Compound; Symmetry; Functional; Result; experiment
PbHg2Cl6; P-31m; HSE06 hybrid DFT; theoretical energy gap 3.29 eV; -
Cs2NbClF6; Fmm2; HSE06 hybrid DFT; theoretical minimum vertical gap between the valence and conduction bands 4.95 eV; -
orthorhombic CsFeNiSb2; Pmma, #51; r2SCAN meta-GGA; "maximum on-site magnetic moment 3.13 μB; saturation magnetisation μ_0M_s 0.00 T; spin polarization ratio at the Fermi energy (absolute value) 0.0 %; energy of the lowest non-ferromagnetic order relative to the ferromagnetic state -215 meV per magnetic atom"; -
rhombohedral VPS3; R-3, #148; r²SCAN linear response, Monte Carlo; Néel point calculated by the linear-response method 366 K; -
tetragonal MnRuAl; P4mm, #99; r2SCAN meta-GGA; "crystal density 7.42 g cm⁻³; signed distance to the hull of all other phases (positive above) 54 meV per atom; cohesive energy of the solid 4.84 eV atom⁻¹; density of states at the Fermi energy 0.39 per eV per atom"; -
monoclinic Li2Si4O9; C2, #5; r2SCAN meta-GGA; "crystal density 2.16 g cm⁻³; cohesive energy of the solid 6.01 eV atom⁻¹"; -
orthorhombic ZrFeP; Pnma, #62; r2SCAN meta-GGA; "crystal density 7.01 g cm⁻³; cohesive energy of the solid 5.56 eV atom⁻¹"; -
rhombohedral TiGeBr6; R3, #146; HSE06+D3; "theoretical minimum vertical gap between the valence and conduction bands 1.91 eV; crystal density 4.42 g cm⁻³; signed distance to the hull of all other phases (positive above) 28 meV per atom"; -
MgAu2O4; I41/amd; r2SCAN meta-GGA; atomic volume 14.5 Å3/atom; -
hexagonal EuAu5; P6/mmm, #191; r2SCAN meta-GGA; formation energy from the elements -0.47 eV atom⁻¹; -
monoclinic SrCo3(P2O7)2; P21/c, #14; r²SCAN+U; "crystal density 3.97 g cm⁻³; signed distance to the hull of all other phases (positive above) -7 meV per atom"; -
tetragonal CuPdPtS3; P-4m2, #115; r2SCAN meta-GGA; atomic volume 18.3 Å3/atom; -
tetragonal AgCa2LaSe4; I4/mmm, #139; r2SCAN meta-GGA; atomic volume 26.6 Å3/atom; -
orthorhombic CeZrAs4; Pmc21, #26; r2SCAN meta-GGA; formation energy from the elements -1.01 eV atom⁻¹; -
cubic Cs2AgFeBr6; Fm-3m, #225; r²SCAN+rVV10; magnetic moment per atom 0.00 μ_B/atom; -
monoclinic Tl3O3F; Pm, #6; r²SCAN+rVV10; "crystal density 8.74 g cm⁻³; signed distance to the hull of all other phases (positive above) 130 meV per atom; cohesive energy of the solid 3.37 eV atom⁻¹"; -
orthorhombic Cs2InBr5; Cmcm, #63; r²SCAN+rVV10; theoretical minimum vertical gap between the valence and conduction bands 2.46 eV; -
trigonal RbAu3S2; P-3m1, #164; DD-r²SCANH with spin-orbit coupling; offset of the lowest direct gap above the band gap computed with DD-r²SCANH 0.23 eV; -
PbGeTe2; R3m; HSE06 hybrid DFT; theoretical energy gap 1.06 eV; -
tetragonal Hg2MnF6; P42/mnm, #136; r²SCAN+U; "maximum on-site magnetic moment 4.22 μB; saturation magnetisation μ_0M_s 0.00 T; energy of the lowest non-ferromagnetic order relative to the ferromagnetic state -3 meV per magnetic atom"; -
tetragonal K2PtAt6; I4/mmm, #139; r²SCAN+rVV10; theoretical energy gap 0.00 eV; -
ZrTiGa; I4/mmm; r2SCAN meta-GGA; "crystal density 6.19 g cm⁻³; cohesive energy of the solid 4.93 eV atom⁻¹; density of states at the Fermi energy 0.72 per eV per atom"; -
orthorhombic B7C2N7; Fmm2, #42; DFT (PBE); "crystal density 1.67 g cm⁻³; cohesive energy of the solid 7.00 eV atom⁻¹"; -
scheelite-type ThGeO4; -; r2SCAN meta-GGA; atomic volume 12.8 Å3/atom; ThGeO4 (I41/amd): volume = 14.24 Å³/atom (diffraction)
rhombohedral KLuS2; R-3m, #166; DFT (PBE); theoretical minimum vertical gap between the valence and conduction bands 3.18 eV; -
IrSn; Pm-3m; DFT (PBE); magnetic moment per atom 0.00 μ_B/atom; -
tetragonal Cs2NaMnCl6; P4/mmm, #123; r²SCAN+U+rVV10; atomic volume 27.4 Å3/atom; -
tetragonal NpAsS; P4/nmm, #129; r2SCAN meta-GGA; atomic volume 21.5 Å3/atom; -
tetragonal LiSr2Mn2Sb4; P4mm, #99; r2SCAN meta-GGA; magnetic moment per atom 0.00 μ_B/atom; -
tetragonal BaSrVO4; P4/nmm, #129; r²SCAN+U; "crystal density 5.64 g cm⁻³; signed distance to the hull of all other phases (positive above) 20 meV per atom"; -
B27-TiB; -; r2SCAN meta-GGA; bulk modulus 216 GPa; -
BiGaF6; R-3; r2SCAN meta-GGA; "crystal density 7.25 g cm⁻³; signed distance to the hull of all other phases (positive above) 105 meV per atom; cohesive energy of the solid 3.95 eV atom⁻¹"; -